First-principles data

Calculations on Ta2NiAl3 in P63/mmc (at 5 GPa) with EAM (force field) (remark: doubtful: it relaxed to a cell whose proportions differ from the given one's by over 8%) yield a volume of 15.4 Å³ per atom.
Calculations on Na2HgSnSe4 in #82 with rev-vdW-DF2 yield a volume of 31.5 Å³ per atom.
With MACE-MPA-0 (machine-learned potential), we obtain for Sc2InAlN4 in R3m a volume of 11.2 Å³ per atom.
With LDA, we obtain for ordered Hg0.5Mg0.5S in #156 a volume of 23.3 Å³ per atom.
Calculations on In3BN4 in #215 (at 9 gigapascals) with LDA yield a volume of 11.6 Å³ per atom.
Calculations on blue gold (AuIn2) with rSCAN yield a volume of 23.9 Å³ per atom. Measurements on it find a volume of 22.91 Å³/atom (diffraction).
With PBEsol, we obtain for CdMg3SeTe3 in #38 a volume of 31.8 Å³ per atom.
With rigid-ion Morse (force field), we obtain for CaAl2TiO6 in #148 a volume of 11.6 Å³ per atom.
With HSE06, we obtain for Zr2Zn in #194 a volume of 20.2 Å³ per atom.
Calculations on TiCu2Sb in P4/mmm with HSE06 yield a volume of 15.5 Å³ per atom.
With vdW-DF2, we obtain for MgCuAl in #74 (at 10 gigapascals) a volume of 14.9 Å³ per atom.
Calculations on PdPtNi2GeSi in #99 (-2.4% uniaxial strain parallel to [110]) with HSE06 yield a volume of 12.8 Å³ per atom.
With MS2, we obtain for Ca2AuAs in Fm-3m a volume of 23.5 Å³ per atom.
With mBEEF, we obtain for VNi3Se4 in P-43m a volume of 20.0 Å³ per atom.
With PBEsol, we obtain for TaRh in #123 a volume of 15.4 Å³ per atom.
Calculations on RhSbSe in #198 (at 10 gigapascals) with PBEsol yield a volume of 18.3 Å³ per atom.
With r2SCAN, we obtain for Ca2BiBr in #166 a volume of 33.0 Å³ per atom.
With HSE03, we obtain for CsAg5Bi2 in #156 a volume of 29.3 Å³ per atom.
Calculations on K4Ga3BC4 in #44 with r2SCAN yield a volume of 16.4 Å³ per atom.
Calculations on Zn3PdAg in #15 (at 7.5 gigapascals) with HSE06 yield a volume of 14.2 Å³ per atom.
Calculations on Sr2HfAlO6 in #225 with LDA yield a volume of 11.8 Å³ per atom.
With LDA, we obtain for CdIn2SiN4 in #121 a volume of 13.3 Å³ per atom.
With SevenNet-0+D3(BJ) (machine-learned potential), we obtain for CaAgSeBr in #166 a volume of 25.7 Å³ per atom.
With optPBE-vdW, we obtain for Ba4PoTe3 in #221 a volume of 44.9 Å³ per atom.